[r²SCAN+rVV10] UIrGe in Pnma, no. 62: formation energy = -0.73 eV/atom
[r²SCAN] CaAu₃Sn₂ in Pnma, no. 62: magnetic moment = 0.00 μB/atom
[r²SCAN+rVV10] LiNbO3-type PbZnO₃, (112̄0) face: ionization potential = 6.90 eV
[r²SCAN+rVV10] Na₂HgPb in Cmcm, no. 63: elongation of the equilibrium shape = 1, flatness of the equilibrium shape = 1.168, share of the equilibrium shape on its main form of face = 26 %, mean surface energy of the equilibrium shape = 0.45 J/m², formation energy of a 5 nm particle = -0.123 eV per atom, sphericity of the equilibrium shape = 0.94
[r²SCAN with independent particles and HSE06's gap, at 589 nm] BiMg2VO6 in Cmcm, gap: HSE06, wavelength: 589, thickness: 500: refractive index at 589 nm, if that lies below the direct gap = 2.05, birefringence at 589 nm, if that lies below the direct gap = 0.062
[r²SCAN+U] Rb₂NiO₂ in I4/mmm, no. 139: formation energy = -1.25 eV/atom
[RPBE] Y₂Zn₁₇ in R3̄m, no. 166, (0001) face (remark: relaxed again to a volume 8% larger than its try's): adsorption energy of OH by RPBE = -0.95 eV, adsorption energy of Cl by RPBE = -1.57 eV, adsorption energy of Cl less that of OH by RPBE = -0.62 eV
[r²SCAN+rVV10] NiGa₁₅Bi₈P₈ in C2, no. 5, (001) face: work function = 4.82 eV
[r²SCAN+rVV10] PtTl₂ in I4/mcm, no. 140: volume = 22.0 Å³/atom [measured: volume 21.58 Å³/atom (diffraction)]
[r²SCAN+rVV10] CaGeN in P4/nmm, no. 129: density = 4.47 g/cm³, energy above competing phases = 26 meV/atom, cohesive energy = 4.53 eV/atom, states at Fermi level = 0.17 per eV per atom
[the study of a defect in HSE06 (with r²SCAN's lattice and size correction)] aluminum monoxycarbide (Al₂CO) in R3̄m, no. 166, Mgᵢ: defect's donor level by HSE06, below the conduction-band bottom = 0.48 eV, defect's deepest level by HSE06, from the nearer band edge = 0.73 eV
[derived from r²SCAN, and from the RPA on the lowest face (on RPBE's orbitals, with r²SCAN's relaxation)] TaZn₃ in Pm3̄m, no. 221: ratio of shear modulus times atomic spacing to surface energy by the RPA = 9.0
[r²SCAN] Pr5Eu in Cmmm (remark: 4f moments left out): largest atomic moment = 7.20 μB, magnetisation = 0.40 T, size of the spin polarisation at Fermi level = 43 %, lead of parallel spins over the best other order = 50 meV per magnetic atom
[HSE] Ag₂MgSiS₄ in Pc, no. 7: computed band gap = 3.13 eV
[HSE] orthorhombic CaTiO3 in Pnma: computed band gap = 3.95 eV [measured: band gap 3.62 eV (orthorhombic perovskite, powder, 300 K, UV-vis diffuse reflectance)]
[r²SCAN] ZnHfO₃ in R3c, no. 161: density = 8.40 g/cm³, cohesive energy = 6.15 eV/atom
[r²SCAN] ZrMo₂ Laves phase, (100) face: surface energy = 2.81 J/m2
[r²SCAN+rVV10] SrCd₂Cl₆ in Pbcn, no. 60: hole self-trapping energy = 0.91 eV, depth of the self-trapped hole's level = 2.53 eV, hole hopping barrier = 0.117 eV
[r²SCAN+rVV10] Ba₃Sn₂O₇ in I4/mmm, no. 139: electrons' distance to the next band at their edge = 1.75 eV, holes' least distance to the next band, among the states near their edge = 0.00 eV, hole mass in the lightest direction = 2.26 mₑ, hole mass in the heaviest direction = 4.18 mₑ, distance from the holes' edge to the other spin's = 0.00 eV, holes' distance to the next band at their edge = 0.38 eV
[r²SCAN+rVV10] CsTmHgS3 in Cmcm: bulk modulus = 33 GPa
[r²SCAN] dizirconium carbide (Zr₂C) in P3̄m1, no. 164, (011̄3) face: work function = 3.52 eV
[r²SCAN] Cs₂Mo₃O₁₀ in C2/c, no. 15: magnetic moment = 0.00 μB/atom
[r²SCAN+U] La9Ni5O19 in Fmm2, interstitial Cl: volume that one added Cl atom takes up = 4.9 Å³, change of the cell's net moment with one Cl atom added = 0.76 μB
[r²SCAN] MnFeCo₆ in Amm2, no. 38: shear modulus = 106 GPa, Young's modulus = 269 GPa
[r²SCAN] Ce₂Ni₃Ru₃B₄ in P6/mmm, no. 191: magnetic moment = 0.15 μB/atom
[r²SCAN] Ba₃ZrTi₂O₉ in P3̄m1, no. 164: density = 6.14 g/cm³, energy above competing phases = 6 meV/atom, cohesive energy = 6.58 eV/atom
[r²SCAN] Sm8Pd7TlSb16 in I-4m2: volume = 24.5 Å³/atom
[the study of adsorption in HSE06+D4 (starting from r²SCAN's structures)] wolframite-type scandium tantalate in P2/c, no. 13, (010) face: adsorption energy of OH by HSE06+D4 = 1.98 eV
[r²SCAN] TaMnB₃ in Cmcm, no. 63: largest atomic moment = 2.25 μB, magnetisation = 0.00 T, size of the spin polarisation at Fermi level = 0.00 %, lead of parallel spins over the best other order = -13 meV per magnetic atom
[a hydrogen-like model (on r²SCAN+rVV10's band mass)] hafnium diselenide (HfSe₂) in P3̄m1, no. 164, As_Hf (remark: a hydrogen-like estimate): defect's acceptor level by HSE06, above the valence-band top = 0.01 eV, defect's deepest level by HSE06, from the nearer band edge = 0.01 eV
[DD-RSH-CAM with spin-orbit coupling] NaZn2GaTe4 in I-42m: computed band gap = 2.09 eV
[r²SCAN+rVV10] LaRuGa₃ in Pm3̄m, no. 221: shear modulus = 59 GPa, Young's modulus = 150 GPa